Computed values

Within GAM, trigonal V2PtS2Se4 (P3m1) is found to have a net magnetic moment μ of 0.3 μB per atom.

Within mBEEF, ScZrCoZn (P4mm) is found to have a net magnetic moment μ of 0.2 μB per atom.

Within PBEsol+SOC, Ni5Al (Cmmm) (-4.5% uniaxial strain along [001]) is found to have a net magnetic moment μ of 0.2 μB per atom.

Eu2Ag2Al (Immm) was studied in HSE, where its net magnetic moment μ equals 2.9 μB per atom.

Within HSE12s, tetragonal CaNiC (P42/mmc) (at the lattice parameters of CaNiN) is found to have a net magnetic moment μ of 0.1 μB per atom.

Within r²SCAN, Heusler VCo2Al is found to have a net magnetic moment μ of 0.5 μB per atom. In the lab, it shows a saturation moment per atom of 0.412 μB (L2_1/B2, partial B2 disorder).

tetragonal ordered MnIn0.5Ga0.5 (P4/mmm) was studied in MS2, where its net magnetic moment μ equals 1.3 μB per atom.

CoPt2Ni (C2/m) was studied in r²SCAN, where its net magnetic moment μ equals 0.9 μB per atom.

Within DFT-LDA, orthorhombic Bi2VO5 (Cmc21) is found to have a net magnetic moment μ of 0.1 μB per atom.

Within r²SCAN, MnGa4 (Im-3m) (+1% biaxial strain in the (001) plane) is found to have a net magnetic moment μ of 0.0 μB per atom.

Ti3Co2Cu (P4/mmm) was studied in rMS-RPBEl, where its net magnetic moment μ equals 0.2 μB per atom.

Within r²SCAN, triclinic manganese thiochromite (P-1) (at the lattice parameters of MnCr2Se4) (remark: doubtful) is found to have a net magnetic moment μ of 0.0 μB per atom. In experiments on unstrained MnCr2S4 (Fd-3m), the saturation moment per atom is 0.1857 μB (powder, 4.2 K, magnetisation).

monoclinic Gd2Co2Si3Ge3 (C2) was studied in GGA-PBEsol, where its net magnetic moment μ equals 1.4 μB per atom.

trigonal Ba3FeNb2O9 (P-3m1) was studied in r²SCAN, where its net magnetic moment μ equals 0.3 μB per atom.

Within r²SCAN, trigonal Zn2MnI6 (P-31m) is found to have a net magnetic moment μ of 0.6 μB per atom.

Within r²SCAN, monoclinic wolframite-type cupric tungstate (remark: not the ground state) is found to have a net magnetic moment μ of 0.2 μB per atom.

L12 MnNi3 (Pm-3m) (+1.6% biaxial strain in the (001) plane, other dimensions held) was studied in optB88-vdW, where its net magnetic moment μ equals 1.2 μB per atom. As measured, unstrained MnNi3 (Cu3Au type, Pm-3m) has a saturation moment per atom of 1.1 μB (0 K, ordered).

orthorhombic MnAlPb (Pnma) was studied in HLE16, where its net magnetic moment μ equals 1.2 μB per atom.

Within LDA (VWN), D019 Mn3Ge is found to have a net magnetic moment μ of 1.7 μB per atom. Experimentally, Mn3Ge (D0_22, I4/mmm) has a saturation moment per atom of 0.23 μB (298 K, composition Mn3.4Ge).

hexagonal SnVTe4 (P-6m2) was studied in PBEsol+SOC, where its net magnetic moment μ equals 0.2 μB per atom.

Within DFT-LDA, cubic ScMn5 (F-43m) (remark: not the ground state) is found to have a net magnetic moment μ of 0.0 μB per atom.

Within MS-B86bl, rhombohedral VFeF6 (R-3) is found to have a net magnetic moment μ of 0.4 μB per atom.

manganese aluminium boride MAB phase was studied in HSE, where its net magnetic moment μ equals 0.2 μB per atom.

Within GGA-PBEsol, L12 FePt3 ((001) biaxial strain, ε = +1.6%) (remark: not the ground state) is found to have a net magnetic moment μ of 1.1 μB per atom. In the lab, unstrained FePt3 (disordered fcc, Fm-3m) shows a saturation moment per atom of 1 μB (disordered by cold working, low temperature).